SevenNet-0+D3(BJ) (machine-learned potential) run on NiAs-type MgTe (space group P6_3/mmc, no. 194) finished: V/N = 25.8 Å³/atom; vs experiment: MgTe (P63mc): volume = 32.42 Å³/atom (diffraction)
DFT-PBEsol run on NiCo5Fe6 (space group Cmmm, no. 65), (001)-plane biaxial strain: -1% finished: V/N = 10.9 Å³/atom
DFT-PBEsol run on Al5PAs4 (space group R3m), +1% biaxial strain in the (0001) plane finished: V/N = 22.7 Å³/atom
SevenNet-l3i5+D3(BJ) (machine-learned potential) run on ordered GaAs0.4Sb0.6 (space group R3m, no. 160) finished: V/N = 25.7 Å³/atom